Calculated properties

1. CrMn4O8 in C2/m, zinc dopant on a manganese site (site 2 of 3), 1 in 8: r²SCAN+rVV10 (remark: not the ground state) substitution energy 0.99 eV
2. NaCrSe2 in R3m, (11-20) surface, 3.7 Å film: r²SCAN work function 4.33 eV
3. BrCsI2 (001) in Pnma, 9.7 Å film: HSE06 ionization energy 6.68 eV
4. ClFeO2Sr (010) in C2/m, 7.8 Å film: HSE06 (remark: not the ground state) electron affinity 2.75 eV
5. MoS4W in Amm2, vanadium dopant on a tungsten site, 16.7% V: r²SCAN+D3(BJ) calculated widest gap near the Fermi level 0.897 eV, calculated gap between filled and empty levels 0.000 eV; vs measured: undoped MoS4W (alloy, P63/mmc): band gap = 1.4 eV (photoluminescence at ambient conditions)
6. V7Ir in I4/mmm, neutral Ir vacancy, 32-atom cell, V-rich: r²SCAN formation energy 3.11 eV
7. Ge4SeTe3 in Cm, neutral tellurium vacancy (site 1 of 3), 32-atom cell: LDA calculated widest gap near the Fermi level 0.278 eV, calculated gap between filled and empty levels 0.278 eV
8. CrW (001) in Imma, 8.5 Å film: BLYP work function 4.10 eV
9. TaRh3, (111) film, about 11 Å thick, with Co for the outermost Rh: PBEsol work function 4.83 eV
10. AuCu3In in C2/c: HISS density of states within about 0.4 eV of the Fermi level 0.209 states/eV per atom
11. ZrWS3Se in Pm: rev-vdW-DF2 volume 20.2 Å³/atom
12. Cd6S5Te (100) in C2, 18.9 Å film: r²SCAN calculated band gap 1.55 eV
13. Ge2Si7Sn3 in P3m1, aluminum dopant on a silicon site (site 7 of 7), 1 in 21: HSE06 calculated widest gap near the Fermi level 0.334 eV, calculated gap between filled and empty levels 0.000 eV
14. Ge2Pt4Sr3 (110) in C2/m, 7.9 Å film: HSEsol calculated band gap 0.00 eV
15. NiBiTe in Pmn21, Co substituting for Ni, 1 in 8: HSE06 density of states within about 0.4 eV of the Fermi level 0.414 states/eV per atom
16. Ag2RhZn5 (100) in I4/mmm, 3.9 Å film: LDA (remark: doubtful: it includes the strain energy of another functional's geometry) surface energy 1.73 J/m2
17. TiIrGa5 in P4/mmm, Si substituting for Ga (11-fold site), 10% Si: PBEsol density of states within about 0.4 eV of the Fermi level 0.447 states/eV per atom
18. PtSe4Te, neutral platinum-on-selenium antisite defect (next to 2 Pt and 1 Te) in a sheet, 36-atom cell: r²SCAN (remark: doubtful) ionization energy 5.17 eV
19. Pt5S4Se5Te in P3m1: r²SCAN density of states within about 0.4 eV of the Fermi level 0.225 states/eV per atom
20. CuS2 in R-3m, neutral Cu-on-S antisite, 24-atom cell: r²SCAN largest shift of a host atom 0.159 Å
21. In5Ge in Cmmm, (010) surface, 8.2 Å film: HSE06 (remark: doubtful: it includes the strain energy of another functional's geometry) surface energy 0.29 J/m2
22. CoGe in Pnma, (001) surface, 9.1 Å film: HSE06 (remark: doubtful: it includes the strain energy of another functional's geometry) surface energy 2.03 J/m2
23. Mo3Se8Ta in P-6m2, tellurium dopant on a selenium site (site 4 of 4), 1 in 24: r²SCAN+D3(BJ) lattice constant a 3.350 Å, lattice constant c 26.03 Å, mean distance from the doped site to its 3 nearest neighbours 2.706 Å, change in volume per atom 1.035 %
24. S2Zr, slab cut parallel to the (001) plane, about 13 Å thick, with Te for the outermost S: LDA calculated band gap 0.00 eV
25. F4FeMg in C2/c, oxygen dopant on a fluorine site (next to 1 Fe and 2 Mg), 1 in 16: mTASK net spin moment of the cell 17 μB, largest spin moment on one atom 4.103 μB
26. In2Si2O7 in C2/m, Pd substituting for In, 1 in 6: r²SCAN+rVV10 (remark: doubtful: it includes the strain energy of another functional's geometry) substitution energy 4.89 eV
27. GaAl3As3Sb in P3m1, (11-20) surface, 8.2 Å film: HSE06 calculated band gap 1.93 eV
28. Zr3Nb2TaGe4 in P2/m: MS-PBEl (remark: doubtful: it includes the strain energy of another functional's geometry) energy of mixing from Zr5TaGe4 and Nb5TaGe4 in the P4/m structure -8.336 meV/atom
29. perovskite GaO3Y in Pnma, aluminum dopant on a gallium site, 1 in 8: r²SCAN substitution energy -3.10 eV
30. AlGa3V8 in Immm: PET-MAD-S 1.6 (machine-learned potential) shear modulus (Hill average) 61.35 GPa, Young's modulus (Hill average) 162.2 GPa, highest zone-centre vibration of the computed cell 346.3 cm⁻¹, energy of mixing from V2Ga and V2Al in the I4/mmm structure -0.945 meV/atom, Poisson's ratio (Hill average) 0.322, longitudinal speed of sound in a polycrystal 6.023 km/s
31. CKNSe in P21/c, cesium dopant on a potassium site, 1 in 8: HSE06 substitution energy -0.07 eV
32. LaRbS2 (11-20) in R-3m, 6.4 Å film: PBEsol surface energy 0.71 J/m2